Calculated properties

| Formula | Symmetry | Case | Functional | Remark | Result | lab value |
|---|---|---|---|---|---|---|
| Hg3SiTe | Pmmm | - | revTPSS | doubtful | DOS near EF (about ±0.2 eV) 0.279 states/eV per atom | - |
| tantala | I4/mmm | - | revPBE | doubtful: it includes the strain energy of another functional's geometry | heat of formation -2.58 eV atom⁻¹ | Ta2O5 (phase not stated): formation enthalpy = -2090.9 kJ/mol, or -3.0958 eV/atom (298 K) |
| Ba2Sr2Sn3Si5 | Cm | - | MACE-MPA-0 (machine-learned potential) | - | Hill-averaged shear modulus GH 22.18 GPa; VRH-averaged elastic modulus E 57.12 GPa; isotropic Poisson ratio (VRH) 0.287; longitudinal sound velocity vl (polycrystalline) 4.002 km/s; isotropic aggregate VS 2.186 km/s; θD^el 238.4 K | - |
| CuAl4 intermetallic | R-3m | - | LDA | - | DOS near EF (about ±0.2 eV) 0.365 states/eV per atom | - |
| Fe3CoPt3Ni5 intermetallic | Pmm2 | - | PBE | - | heat of formation -0.16 eV atom⁻¹ | - |
| TiGeCSi | P3m1 | - | PBEsol | - | DOS near EF (about ±0.2 eV) 0.139 states/eV per atom | - |
| Ti5Cr2Cu21 intermetallic | P-3m1 | - | PBE | - | unit-cell edge length a 5.356 Å; c-axis lattice parameter 14.98 Å | - |
| Fe2Co2Au3 intermetallic | I4mm | - | PBEsol | doubtful: it includes the strain energy of another functional's geometry | heat of formation 0.15 eV atom⁻¹ | - |
| YFe3AlSi | P63/mmc | on the lattice of YRu3AlSi | PBE | - | DOS near EF (about ±0.4 eV) 1.031 states/eV per atom; spin polarization near the Fermi level -47.34 %; highest spin magnetic moment among all atomic sites 1.840 μ_B | - |
| zinc-blende ZnO | - | - | rigid-ion Morse (force field) | without LO-TO splitting | highest phonon wavenumber at q = 0 (without LO–TO splitting) 472 cm⁻¹ | ZnO (P63mc): highest zone-centre phonon = 551.7 cm⁻¹ (single crystal, 10 K, inelastic neutron scattering) |
| SbVSe2Te2 | P2/m | - | LDA | - | computed bandgap energy 0.00 eV | - |
| AgAuS | Cmcm | - | PBEsol | - | bulk modulus K 39 GPa | - |
| potassium hexachlorostannate(IV) | P2_1/c | ε_biax = +1.6% in the (010) plane | r²SCAN | - | cell volume per atom 28.7 Å³/atom | unstrained K2SnCl6 (P4/mnc): volume = 27.61 Å³/atom (diffraction) |
| ordered W0.5Mo0.5VO5 | - | two-dimensional structure, ε_biax = -0.5% in plane | rev-vdW-DF2 | - | highest spin magnetic moment among all atomic sites 0.901 μ_B | - |
| erbium praseodymium cobalt germanide (Er2PrCo2Ge2) | Pbcm | - | PBE | - | heat of formation -0.57 eV atom⁻¹ | - |
| CaF2-type PtGa2 | - | ε_biax = -0.8% in the (001) plane | vdW-DF-cx | - | frequency of the lowest Γ-point optical mode (negative values denote imaginary frequencies) 157.4 cm⁻¹ | - |
| strontium hafnium iron oxide (Sr2HfFeO6) | Fm-3m | +1.6% biaxial (001) strain at constant perpendicular cell length | PBEsol | doubtful | strain energy Es 7.933 meV atom⁻¹; direction-averaged in-plane stress σip (positive for tension) 6.683 GPa | - |
| K2AgNiF6 | Fm-3m | - | RPBE | - | magnetization M 0.10 μB per atom | - |
| Ru2GeSi | P21 | - | PBEsol | - | shortest bond length from Si to its first coordination sphere 2.395 Å; maximum first-shell Si–neighbour separation r_max 2.995 Å | - |
| As3SbSeTe5 | Cm | - | PET-OMAD-S (machine-learned potential) | - | Hill-averaged shear modulus GH 19.18 GPa; VRH-averaged elastic modulus E 49.41 GPa; isotropic Poisson ratio (VRH) 0.288; longitudinal sound velocity vl (polycrystalline) 3.150 km/s; isotropic aggregate VS 1.719 km/s; θD^el 189.8 K | - |
| ordered K0.5Li0.5HO | C2 | - | PBE+D3(BJ) | - | frequency of the lowest Γ-point optical mode (negative values denote imaginary frequencies) -168.9 cm⁻¹ | - |
| Al7P2As5 | R3m | - | PET-OMAD-S (machine-learned potential) | - | cell volume per atom 22.2 Å³/atom | - |
| lutetium yttrium aluminum oxide (LuYAl2O6) | Imm2 | - | HSE06 | - | computed bandgap energy 6.23 eV | - |
| Zn2SeTe | R3m | - | HSE06@PBE | - | computed bandgap energy 1.23 eV | ZnSe0.5Te0.5 (alloy, F-43m): band gap = 2.3 eV |
| pyrophanite (manganese(II) titanate) | - | - | PBEsol | not the ground state | conduction-band effective mass 1.82 m₀ | - |
| ordered Sn0.5Si0.5O2 | C2 | - | PBE | - | unit-cell edge length a 5.309 Å; unit-cell edge length b 9.411 Å; c-axis lattice parameter 8.997 Å; density ρ 3.115 g/cm3; mean nearest-neighbor separation 1.708 Å; angle β between the conventional lattice vectors a and c 90.85 degrees | - |
| potassium manganese oxide (KMnO2) | I-42d | - | PBE | - | heat of formation -1.63 eV atom⁻¹ | - |
| Fe5Co2 intermetallic | Fmmm | - | PBEsol | - | heat of formation 0.01 eV atom⁻¹ | - |
| tantalum chromium carbide (TaCr4C5) | R-3m | FM | PBEsol | - | cell volume per atom 8.9 Å³/atom | - |
| ordered Hf0.5Ti0.5O2 | P2_1/c | +6.75% shear deformation between [001] and [010] | SevenNet-l3i5+D3(BJ) (machine-learned potential) | - | strain energy Es 29.11 meV atom⁻¹; shear component of the stress tensor 11.93 GPa | - |
| ordered GeTe0.25Se0.75 | R3m | - | LDA | - | frequency of the lowest Γ-point optical mode (negative values denote imaginary frequencies) 58.22 cm⁻¹ | - |
| ordered Ta0.5Nb0.5Cr2 | F-43m | ε_biax = +1% in the (001) plane | PBEsol | - | density ρ 9.846 g/cm3; mean nearest-neighbor separation 2.555 Å; shortest bond length from Nb to its first coordination sphere 2.820 Å; maximum first-shell Nb–neighbour separation r_max 2.978 Å; strain along the (001) plane normal -1.258 % | - |